First-principles data

BaCuP [P63/mmc] by r2SCAN → a-axis length 4.190 Å, c-axis lattice parameter 9.209 Å, ρ 5.500 g/cm³, mean nearest-neighbor separation 2.726 Å [expt.: a = 4.239 Å (X-ray diffraction)]